crystal	space group	theory	result	lab value
infinite-layer LaNiO₂	-	HSEsol	lattice constant a 3.930 Å; lattice constant c 3.300 Å	a = 3.958, c = 3.363 Å (infinite-layer tetragonal, 300 K, powder XRD)
C15 LaIr₂	-	BEEF-vdW	lattice constant a 7.769 Å	a = 7.686 Å (C15 Cu2Mg type)
LaRh	Cmcm	optB86b-vdW	lattice constant a 3.950 Å; b-axis lattice constant 11.215 Å; lattice constant c 4.184 Å	-
BaTiSi₃O₉	No. 188	PBE+D3	lattice constant a 6.663 Å; lattice constant c 9.837 Å	a = 6.643, c = 9.757 Å (benitoite)